Simulation summary

* KPb2Cl5 (P21/c): rev-vdW-DF2 (remark: it relaxed far from the starting structure) second-order elastic constant C33 38.3 GPa, second-order elastic constant C44 12.8 GPa, second-order elastic constant C66 16.1 GPa
* CsMnBr3 (P63/mmc): SCAN second-order elastic constant C33 42.1 GPa, second-order elastic constant C44 3.1 GPa, second-order elastic constant C66 9.7 GPa; vs experiment: C33 39.3 GPa (single crystal, 298 K, ultrasonic phase comparison), C44 2.9 GPa (single crystal, 298 K, ultrasonic phase comparison)
* orthorhombic Sb2S3: MS2 second-order elastic constant C33 42.1 GPa, second-order elastic constant C44 29.9 GPa, second-order elastic constant C66 8.4 GPa
* α-WB (I41/amd): LAK second-order elastic constant C33 593 GPa, second-order elastic constant C44 228 GPa, second-order elastic constant C66 250 GPa
* CaO: hybrid DFT (HSE06) second-order elastic constant C33 220 GPa, second-order elastic constant C44 81.0 GPa, second-order elastic constant C66 81.0 GPa; vs experiment: C44 80.6 GPa (lime, single crystal, 298 K)
* C15 YAl2: r²SCAN+rVV10 second-order elastic constant C33 192 GPa, second-order elastic constant C44 64.1 GPa, second-order elastic constant C66 64.1 GPa
* Gd3Ga5O12 (Ia-3d): HSE06+D3 second-order elastic constant C33 298 GPa, second-order elastic constant C44 92.4 GPa, second-order elastic constant C66 92.4 GPa; vs experiment: C44 90.4 GPa (garnet)
* Ti3GeC2 MAX phase: PBE0 second-order elastic constant C33 367 GPa, second-order elastic constant C44 151 GPa, second-order elastic constant C66 133 GPa
* PbFeO(BO3) (Pnma): PBE+D3 (remark: D3 may have made this false) second-order elastic constant C33 137 GPa, second-order elastic constant C44 63.5 GPa, second-order elastic constant C66 30.9 GPa
* Tl3AsSe3 (R3m): optB88-vdW second-order elastic constant C33 29.9 GPa, second-order elastic constant C44 7.0 GPa, second-order elastic constant C66 6.7 GPa; vs experiment: C33 37.2 GPa (acoustic velocity), C44 8.15 GPa (acoustic velocity)
* α-Mg3Bi2: revPBE second-order elastic constant C33 63.0 GPa, second-order elastic constant C44 11.5 GPa, second-order elastic constant C66 13.6 GPa
* portlandite Ca(OH)2: BLYP second-order elastic constant C33 16.2 GPa, second-order elastic constant C44 5.0 GPa, second-order elastic constant C66 32.5 GPa; vs experiment: C33 35.4 GPa (single crystal, Brillouin scattering), C44 11.4 GPa (single crystal, Brillouin scattering), C66 36.3 GPa (single crystal, Brillouin scattering)
* beryl (Be3Al2Si6O18): revPBE+D3 second-order elastic constant C33 265 GPa, second-order elastic constant C44 59.6 GPa, second-order elastic constant C66 83.3 GPa; vs experiment: C33 283.4 GPa (hexagonal, single crystal, 298 K), C44 65.36 GPa (beryl, single crystal, 298 K), C66 97.25 GPa (beryl)
* CsCl-type CsI (Pm-3m): BEEF-vdW second-order elastic constant C33 19.8 GPa, second-order elastic constant C44 4.2 GPa, second-order elastic constant C66 4.2 GPa; vs experiment: C44 6.3 GPa (293 K)
* C15 NbCr2: vdW-DF-cx second-order elastic constant C33 328 GPa, second-order elastic constant C44 67.3 GPa, second-order elastic constant C66 67.3 GPa
* Cr2AlC MAX phase (P63/mmc): LAK second-order elastic constant C33 297 GPa, second-order elastic constant C44 116 GPa, second-order elastic constant C66 120 GPa
* pyrochlore Y2Ti2O7: PBE0 second-order elastic constant C33 372 GPa, second-order elastic constant C44 107 GPa, second-order elastic constant C66 107 GPa; vs experiment: C44 97.18 GPa (single crystal, resonant ultrasound spectroscopy)
* InAs: r²SCAN+D3 second-order elastic constant C33 84.7 GPa, second-order elastic constant C44 39.0 GPa, second-order elastic constant C66 39.0 GPa; vs experiment: C44 39.5 GPa (zincblende)
* bcc Cr: RPBE second-order elastic constant C33 367 GPa, second-order elastic constant C44 93.6 GPa, second-order elastic constant C66 93.6 GPa; vs experiment: C44 100 GPa (bcc, single crystal, 300 K, adiabatic)
* corundum (Al2O3): r²SCAN+D4 second-order elastic constant C33 510 GPa, second-order elastic constant C44 154 GPa, second-order elastic constant C66 171 GPa; vs experiment: C33 498 GPa (trigonal (-3m), single crystal), C44 147 GPa (trigonal, single crystal, 298 K, adiabatic), C66 170.5 GPa (corundum, single crystal)
* B1 CaSe: DFT (LDA) second-order elastic constant C33 133 GPa, second-order elastic constant C44 28.8 GPa, second-order elastic constant C66 28.8 GPa
* B2 MgAg: DFT-PBEsol second-order elastic constant C33 90.6 GPa, second-order elastic constant C44 56.2 GPa, second-order elastic constant C66 56.2 GPa; vs experiment: C44 48 GPa (B2, single crystal, 298 K)
* BaMnF4 (Cmc21): DFT (r2SCAN) second-order elastic constant C33 68.7 GPa, second-order elastic constant C44 20.7 GPa, second-order elastic constant C66 23.4 GPa
* BaFeSi4O10 (P4/ncc): r²SCAN+U second-order elastic constant C33 93.6 GPa, second-order elastic constant C44 18.7 GPa, second-order elastic constant C66 47.1 GPa
* A15 V3Ge (Pm-3n): PBE+D3 second-order elastic constant C33 266 GPa, second-order elastic constant C44 58.0 GPa, second-order elastic constant C66 58.0 GPa; vs experiment: C44 70.66 GPa (A15, single crystal, 77 K)
* sphalerite-type CdSe: BEEF-vdW second-order elastic constant C33 52.0 GPa, second-order elastic constant C44 19.8 GPa, second-order elastic constant C66 19.8 GPa
* Cr3Si (Pm-3n): rVV10 second-order elastic constant C33 485 GPa, second-order elastic constant C44 142 GPa, second-order elastic constant C66 142 GPa; vs experiment: C44 128.7 GPa (single crystal, ultrasonic wave speeds)
* B2 TiNi (Pm-3m): MS2 second-order elastic constant C33 193 GPa, second-order elastic constant C44 69.9 GPa, second-order elastic constant C66 69.9 GPa; vs experiment: C44 40 GPa (B2)
* chalcopyrite CuGaS2 (I-42d): r²SCAN0 second-order elastic constant C33 120 GPa, second-order elastic constant C44 54.4 GPa, second-order elastic constant C66 54.1 GPa
* perovskite KMgF3: hybrid DFT (HSE06) second-order elastic constant C33 135 GPa, second-order elastic constant C44 48.2 GPa, second-order elastic constant C66 48.2 GPa; vs experiment: C44 49.83 GPa
* CaTiSiO5 (C2/c): rev-vdW-DF2 second-order elastic constant C33 241 GPa, second-order elastic constant C44 49.7 GPa, second-order elastic constant C66 63.6 GPa
* BeTe (F-43m): vdW-DF3-opt2 second-order elastic constant C33 98.1 GPa, second-order elastic constant C44 50.3 GPa, second-order elastic constant C66 50.3 GPa